Formula & Symmetry & Case & Functional & Result & experiment \\
\hline
K$_{4}$HClBr$_{2}$ & P2/m & - & PBEsol & enthalpy of formation -1.45 eV atom⁻¹ & - \\
Ga$_{2}$BNP$_{2}$ & Cm & - & r2SCAN & hole eff. mass (directional harmonic avg.) 0.290 mₑ & - \\
Ba$_{2}$GeSe$_{4}$ & P2$_{1}$/m & +3% equibiaxial strain in (100) & r2SCAN & cell volume per atom 32.3 Å^3/atom & unstrained Ba2GeSe4 (P21/m): volume 30.72 Å³/atom (diffraction) \\
RaAgSH & P4/nmm & - & r2SCAN & C$_{13}$ 34.89 GPa; C$_{33}$ 56.32 GPa; C$_{44}$ 29.00 GPa; Hill-averaged Poisson ratio 0.289; polycrystalline longitudinal sound velocity 3.324 km s⁻¹; transverse acoustic velocity v$_{T}$ in polycrystalline form 1.811 km s⁻¹ & - \\
LiAs$_{3}$O$_{8}$ & C2/m & -1.5% equibiaxial strain in (001) & GW (G₀W₀@HSE06) & calculated smallest direct gap 4.862 eV & - \\
MgCd$_{2}$Sc$_{6}$Ga$_{3}$ & C2/m & - & MACE-MPA-0 (machine-learned potential) & enthalpy of formation -0.41 eV atom⁻¹ & - \\
yttrium tantalate (YTaO$_{4}$) & Cmc2$_{1}$ & - & SevenNet-l3i5 (machine-learned potential) & enthalpy of formation -3.18 eV atom⁻¹ & YTaO4 (M' monoclinic, P2/c): formation enthalpy -2067 kJ/mol (powder, 298 K, oxide melt solution calorimetry with literature oxide enthalpies) \\
Ti$_{2}$Sb & Pnma & - & HSE06 & calculated energy band gap 0.00 eV & - \\
NaCl-type plutonium monobismuthide & - & - & MACE-MPA-0 (machine-learned potential) & enthalpy of formation -0.45 eV atom⁻¹ & formation enthalpy -117 kJ/mol (298 K) \\
bismuth iridate (Bi$_{2}$Ir$_{2}$O$_{7}$) & Fd-3m & -0.75% equibiaxial strain in (111) & r2SCAN-L & calculated energy band gap 0.00 eV & unstrained Bi2Ir2O7 (Fd-3m): band gap 0 eV (a metal, no gap) \\
LiCd$_{2}$InSe$_{4}$ & I-42m & -3% equibiaxial strain in (001) & r2SCAN & hole eff. mass (directional harmonic avg.) 0.358 mₑ; total energy per atom referenced to zero strain 6.574 meV per atom; average in-plane stress (tensile positive) -1.289 GPa & - \\
ZnV$_{2}$Se$_{4}$ & C2/m & +1.5% equibiaxial strain in (001) & LDA & average DOS within approximately ±0.2 eV of the Fermi level 0.525 states/eV per atom & - \\